[DFT-PBEsol] MgZnSiS4 in Imma, orthorhombic: cell volume per atom = 18.5 Å^3/atom
[RPBE] SrHg in Pm-3m, cubic: cell volume per atom = 30.3 Å^3/atom [experiment: volume = 30.16 Å³/atom (diffraction)]
[PBE+D3(BJ)] sodium bismuth disulfide (NaBiS2) in Fdd2, orthorhombic: cell volume per atom = 22.7 Å^3/atom
[DFT-PBEsol] C14 Laves phase TaCo2: cell volume per atom = 12.2 Å^3/atom [experiment: TaCo2 (Fd-3m): volume = 12.59 Å³/atom (diffraction)]